Calculated properties

| Formula | Symmetry | Case | Functional | Remark | Result | experimental value |
|---|---|---|---|---|---|---|
| Al2Cd3La | P6/mmm | - | r²SCAN | - | V/N 23 Å³/atom | - |
| Mn2La2O3Te2 | I4/mmm | in the unit cell of La2Mn2O3Se2 | WC | - | density of states N(E) averaged over approximately E_F ± 0.2 eV 0.131 states/eV per atom; largest on-site spin moment 3.787 μ_B | - |
| AgTlTe | P4/nmm | - | MACE-MPA-0 (machine-learned potential) | without LO-TO splitting | highest phonon wavenumber at q = 0 (without LO–TO splitting) 98 cm^-1 | - |
| LuScCs2S4 | P-3m1 | - | PBEsol | - | lowest optical-branch frequency at the BZ center (negative for an imaginary mode) 43.94 cm^-1; mean electronic dielectric constant ε_∞ 5.793; long-wavelength index of refraction (isotropic average) 2.407; n_e − n_o -0.182 | - |
| Sc3NiCu2 | Cmmm | -1.5% biaxial strain in the (001) plane | vdW-DF3-opt2 | - | density of states N(E) averaged over approximately E_F ± 0.2 eV 0.696 states/eV per atom | - |
| Ruddlesden–Popper Ti2Sr3O7 | - | biaxially strained by +1.6% in the (001) plane | HSE06 | - | calculated E_gap 3.3 eV | unstrained Ti2Sr3O7 (I4/mmm): band gap = 3.44 eV (powder, 295 K, diffuse reflectance) |
| Sr3Ga2SnSi | Imm2 | - | HSE06 | - | compression modulus 42 GPa | - |
| HgAg2GeS4 | I-42m | - | r²SCAN | - | hole effective mass m_h* harmonically averaged over directions 0.274 m_0 | - |
| PdRb2O2 | Immm | - | LDA | - | hole effective mass m_h* harmonically averaged over directions 1.504 m_0; Hill-averaged shear modulus G_H 31.64 GPa; aggregate Young's modulus Y (VRH) 82.49 GPa; polycrystalline Poisson's ratio ν (Hill average) 0.304; isotropic aggregate V_P 4.273 km s⁻¹ | - |
| Ni4MgSb | C2/m | - | HSE06 | without LO-TO splitting | highest phonon wavenumber at q = 0 (without LO–TO splitting) 343 cm^-1 | - |
| Nb2SiGeSe2 | P-4m2 | - | optB88-vdW | doubtful: the reference from which the result counts may be unsound | mixing enthalpy with respect to P4/nmm NbSiSe and P4/nmm NbGeSe 8.328 meV per atom | - |
| VScB4 | P6/mmm | - | PET-OMAD-S (machine-learned potential) | without LO-TO splitting | highest phonon wavenumber at q = 0 (without LO–TO splitting) 852 cm^-1 | - |
| Pb3SnSe4 | R-3m | -1% biaxial strain in the (0001) plane | HISS | - | V/N 28 Å³/atom | - |
| In3As2S | P-3m1 | - | PBEsol | - | lowest optical-branch frequency at the BZ center (negative for an imaginary mode) 66.91 cm^-1 | - |
| MgLa2Y | P4mm | +1.6% biaxial strain in the (001) plane | MACE-MPA-0 (machine-learned potential) | - | V/N 33 Å³/atom | - |
| SnZr3 | Pm-3m | - | PBEsol | - | calculated E_gap 0.0 eV | SnZr3 (A15, Pm-3n): band gap = 0 eV (a metal, no gap) |
| Au2Ca2AsP | C2/m | - | PBEsol | - | As–neighbour distance averaged over the 3 closest atoms 2.550 angstrom; P–neighbour distance averaged over the 3 closest atoms 2.428 angstrom | - |
| CuGeF6 | P-1 | biaxially strained by -0.5% in the (001) plane | HSE06 | - | lowest optical-branch frequency at the BZ center (negative for an imaginary mode) 92.19 cm^-1 | - |
| HfZr3Se6Te2 | P3m1 | -1.5% biaxial strain in the (0001) plane | r2SCAN+D3(BJ) | - | V/N 26 Å³/atom | - |
| ordered PtGe0.5Si0.5 | Fm-3m | - | MS2 | - | density of states N(E) averaged over approximately E_F ± 0.2 eV 0.358 states/eV per atom; average band velocity magnitude at E_F 9.293 10⁵ m/s | - |
| MoFr2OCl5 | I4mm | - | HISS | without LO-TO splitting | highest phonon wavenumber at q = 0 (without LO–TO splitting) 1054 cm^-1 | - |
| ordered Al0.8Ga0.2N | Immm | biaxially strained by -2.4% in the (001) plane | r2SCAN+D4 | - | ΔE vs. the undeformed cell 22.26 meV per atom; mean in-plane stress (negative in compression) -18.42 GPa | - |
| Ga4Te3SSe2 | Cm | - | revTPSS | doubtful: it includes the strain energy of another functional's geometry | mixing enthalpy with respect to I41md Ga2S2Se and I41md Ga2Te2Se 6.678 meV per atom | - |
| Ga4P2AsSb | Pmm2 | - | PBEsol | - | compression modulus 71 GPa | - |
| FeSi | P6/mmm | - | HISS | doubtful | V/N 14 Å³/atom | - |
| PbSr4Te4Se | Cm | - | MACE-MPA-0 (machine-learned potential) | - | ΔE_f -1.5 eV per atom | - |
| Cu3N | P6322 | - | LDA | - | ΔE_f 0.3 eV per atom | Cu3N (Pm-3m): formation enthalpy = 17.78 kcal/mol (298 K) |
| Al2SeSI2 | P-1 | - | BEEF-vdW | - | lowest optical-branch frequency at the BZ center (negative for an imaginary mode) 17.64 cm^-1 | - |
| Ta2MoLi | P4/mmm | on the lattice of Ta2MoZn | LDA | - | density of states N(E) averaged over approximately E_F ± 0.2 eV 0.793 states/eV per atom; average band velocity magnitude at E_F 3.816 10⁵ m/s | - |
| Zr2CAs | R3m | in the unit cell of Ti2CAs | r²SCAN | - | mean nearest-neighbour (NN) spacing 2.291 angstrom; average of the 3 shortest interatomic distances from the Zr site 2.200 angstrom | - |
| FrLaS2 | P63/mmc | on the lattice of FrLuS2 | HSE06 | - | calculated direct band gap 3.029 eV | - |
| HgS | P42/mnm | - | mBEEF | - | V/N 28 Å³/atom | HgS (F-43m): volume = 25.05 Å³/atom (diffraction) |